DFT results

Formula, Space group, System, Method, Cell volume per atom [Å3/atom], observed
Hg2Cd4SSe5, "P3m1, no. 156", -, PBE+D3(BJ), 28.4, -
Ga2B2N3As, Pmm2, at 2 GPa, rev-vdW-DF2, 12.9, -
Si5Ge3Sn2, "R3m, no. 160", -, GGA-PBEsol, 23.5, -
SnZrBa2S6, "P4/mmm, no. 123", -, MACE-MPA-0 (machine-learned potential), 25.8, -
B2 GaCo, -, +0.8% uniaxial strain parallel to [111], r²SCAN, 11.6, unstrained GaCo (Pm-3m): volume 11.98 Å³/atom (diffraction)
pyrite-type PdAs2, -, -, PET-OMAD-S (machine-learned potential), 17.9, volume 17.87 Å³/atom (diffraction)
PdCuNiSn, F-43m, at 2.5 GPa, GGA-PBE, 14.6, -
NiCoMo2P2, "P-62m, no. 189", (0001)-plane biaxial strain: -1%, MACE-MPA-0 (machine-learned potential), 11.8, -
vacancy-ordered double perovskite Rb2TeBr6, -, -, GGA-PBE, 37.9, -
MoWS3Se, "P3m1, no. 156", -, PBE+D3(BJ), 17.9, -
SrSiSb, R3, -, PET-OMAD-S (machine-learned potential), 29.2, -
GeAs2S2Te2, "Cm, no. 8", at a pressure of 4 GPa, GGA-PBEsol, 22.8, -